MnSiN$_{2}$ (P6$_{3}$/mmc), on the lattice of MnCN2 by HISS => calculated VBM–CBM gap 0.00 eV [experiment: unstrained MnSiN2 (Pna21): band gap 3.5 eV (powder, diffuse reflectance)]
monoclinic Cu$_{2}$SiS$_{3}$, +5.4% shear strain between [100] and [010] by HSE06 => calculated VBM–CBM gap 2.49 eV [experiment: unstrained Cu2SiS3 (Cc): band gap 2.56 eV (powder)]
Cu$_{4}$La$_{3}$Ge$_{4}$ (I$\bar{4}$3m) by PBEsol => calculated VBM–CBM gap 0.00 eV
Al$_{2}$Hf$_{6}$PN (C2/m), on the lattice of Ti6Al2PN by HSE06 => calculated VBM–CBM gap 0.00 eV
SnIn$_{2}$Au$_{2}$ (P$\bar{3}$m1) by PBEsol => calculated VBM–CBM gap 0.00 eV
Sn$_{2}$InAuNi$_{8}$ (P3m1), at 4 GPa by r2SCAN => calculated VBM–CBM gap 0.00 eV
ordered CuInS$_{0.5}$Se$_{1.5}$ (P1) by PBEsol => calculated VBM–CBM gap 0.00 eV [experiment: CuInS0.5Se1.5 (alloy, I-42d): band gap 1.1 eV (film, 295 K, optical transmission)]
In5P2AsSb2 (I-4m2) by HSEsol => calculated VBM–CBM gap 0.26 eV
ordered Na$_{0.25}$Li$_{0.75}$O (P$\bar{1}$), P-1 order with 56% unlike pairs by r2SCAN (remark: doubtful: the cells may differ in a second way, such as a distortion that only some of them made, so their differences needn't come from the stated change) => calculated VBM–CBM gap 2.95 eV
Pb$_{2}$GeMgTe$_{4}$ (Cmmm), at 4 GPa by SOGGA => calculated VBM–CBM gap 0.00 eV
LaCaSe$_{2}$ (P4/mmm), -1.5% biaxial strain in the (001) plane by HSEsol+SOC => calculated VBM–CBM gap 0.00 eV
AuAg4In (Cmmm) by HSE06 => calculated VBM–CBM gap 0.00 eV
Pt$_{2}$TiSSe$_{5}$ (Cm), on the lattice of HfPt2SSe5 by rev-vdW-DF2 => calculated VBM–CBM gap 0.17 eV
fcc In by M06-SX => calculated VBM–CBM gap 0.00 eV [experiment: In (I4/mmm): band gap 0 eV (a metal, no gap)]
Zn$_{2}$P$_{2}$O$_{7}$ (P2$_{1}$/c) by r2SCAN0 => calculated VBM–CBM gap 7.19 eV
SbGaSeTe$_{2}$ (R3m), at 1 GPa by r2SCAN+rVV10 => calculated VBM–CBM gap 0.00 eV
CBrN (Imm2) by HSE03 => calculated VBM–CBM gap 5.95 eV
CrMoN2 (Cm), on the lattice of CrNbN2 by HSE06 => calculated VBM–CBM gap 0.00 eV
SnAg$_{3}$Ni$_{12}$ (P4/mmm) by PBEsol => calculated VBM–CBM gap 0.00 eV
Sn$_{3}$MoSe$_{8}$ (P3m1) by HSE12 => calculated VBM–CBM gap 0.00 eV
CoSmGe (P4/nmm), on the lattice of SmCoSi by r2SCAN => calculated VBM–CBM gap 0.00 eV
Ru$_{2}$YP$_{2}$ (P4/nmm) by HSE06 => calculated VBM–CBM gap 0.00 eV
Al$_{5}$Cu$_{4}$ (P$\bar{1}$) by HSE06 => calculated VBM–CBM gap 0.00 eV
CdK$_{2}$GeO$_{4}$ (I$\bar{4}$) by LDA => calculated VBM–CBM gap 2.30 eV